SCAN+rVV10 gives ScPdGa (#194) a formation energy of -0.98 eV per atom. PET-OMAD-S (machine-learned potential) gives Ge3Si6C (R3m) (-1% biaxial strain in the (0001) plane) a volume of 18.4 Å³ per atom. r2SCAN+D3(BJ) gives FeCl4 (#121) a lattice constant a of 5.069 Å, a lattice constant c of 10.02 Å, a density of 2.550 g/cm³ and a mean distance to the nearest neighbour of 2.132 Å. r²SCAN predicts that Rb2PuO2Cl4 (#12) (biaxially strained by +2.4% in the (001) plane) has a volume of 27.8 Å³ per atom. Measurements on unstrained Rb2PuO2Cl4 (C2/m) find a volume of 26.12 Å³/atom (100 K, diffraction). PBEsol predicts that Cs2CrBr6 (#225) (under uniaxial strain of +1% in the [110] direction) has a magnetic moment of 0.23 μB per atom. MS-B86bl gives Nb5Te4 (#87) a computed band gap of 0.00 eV. HSEsol gives MnPdSb4 (#10) (AFM ↑↓↑↓) a computed band gap of 0.00 eV. vdW-DF2 gives C16H4Br4N4 (#2) a computed smallest direct gap of 1.616 eV. PBEsol predicts that V7Ir (#139) has a bulk modulus of 229 GPa. rev-vdW-DF2 predicts that Ta2GaSe2 (R-3m) (-1.5% biaxial strain in the (0001) plane) has a density of states within about 0.2 eV of the Fermi level of 0.461 states/eV per atom, an energy relative to the unstrained cell of 5.128 meV/atom and a mean in-plane stress, positive in tension of -2.749 GPa. HSE06 gives Ru4Ni5 (#139) a computed band gap of 0.00 eV. HSE06 gives Sc2HfIn (#123) (remark: without LO-TO splitting) a highest zone-center phonon of 201 cm⁻¹. PBEsol predicts that LaY2O4 (#63) (biaxially strained by -0.75% in the (001) plane) (remark: doubtful: the average over energy may be far from the value at the Fermi level itself, and can even change the other way) has a density of states within about 0.4 eV of the Fermi level of 0.229 states/eV per atom. WC gives V2MoZrN4 (#187) (remark: doubtful: it includes the strain energy of another functional's geometry) a formation energy of -1.04 eV per atom. HSE12s predicts that TiVCSi (P-3m1) (-1.6% uniaxial strain along [0001]) has a density of states within about 0.2 eV of the Fermi level of 0.317 states/eV per atom, an energy relative to the unstrained cell of 2.914 meV/atom and a uniaxial stress, positive in tension of -4.847 GPa. PBEsol gives KBa2BiO5 (#71) a formation energy of -1.94 eV per atom. HSE06 predicts that Nb2C (#164) (biaxially strained by +1.5% in the (10-10) plane) has a computed band gap of 0.00 eV. In the lab, unstrained NbC0.5 (alloy, orthorhombic) shows a band gap of 0 eV (a metal, no gap). HSE06 predicts that Ir3Fe (Cmcm) (+1% biaxial strain in the (001) plane) has a magnetic moment of 0.00 μB per atom. SevenNet-l3i5 (machine-learned potential) predicts that Ta3CP (Cmcm) (remark: without LO-TO splitting) has a highest zone-center phonon of 654 cm⁻¹. PBEsol gives Sc5In4Tl (#123) a density of states within about 0.2 eV of the Fermi level of 0.966 states/eV per atom. PBEsol predicts that NaCdAsO4 (#82) has a formation energy of -1.41 eV per atom. HSE06+D3 predicts that C10H6Tl2F4N4 (C2/m) has a computed smallest direct gap of 2.995 eV. PBEsol predicts that CaAg2SnS4 (#121) has a computed band gap of 0.93 eV. HSEsol gives Al6Te2Se3S (#156) (biaxially strained by -2% in the (0001) plane) an electron effective mass of 0.46 electron masses. r²SCAN predicts that SrCuMn2F8 (#65) (remark: doubtful) has a formation energy of -2.93 eV per atom. BLYP gives Na2SiS3 (C2/m) a computed band gap of 2.42 eV. PET-OMat-S (machine-learned potential) predicts that Al4B3As7 (#44) has a formation energy of -0.12 eV per atom. RS-DDH gives GdOH (R-3m) a largest spin moment on one atom of 6.843 μB. MS1 predicts that N (#20) (2 GPa) has an onset of strong absorption (10 per μm) of 8.502 eV, a reflectance at 589 nm of 3.628 %, a refractive index at 589 nm of 1.471, an extinction coefficient at 589 nm of 0.000, a refractive index at 193 nm of 1.628 and an extinction coefficient at 193 nm of 0.000. In experiments on N2 (solid) at ambient pressure, the refractive index is 1.22 (at 488 nm, 60 K). r2SCAN+D3(BJ) gives VNO2Cl6 (Cmmm) a computed band gap of 0.80 eV. vdW-DF-cx predicts that Y2Ge2O7 (#96) (remark: doubtful: it includes the strain energy of another functional's geometry) has a formation energy of -2.72 eV per atom. r²SCAN predicts that VWCN (#156) (under uniaxial strain of -1.6% in the [1-100] direction) has a volume of 9.6 Å³ per atom.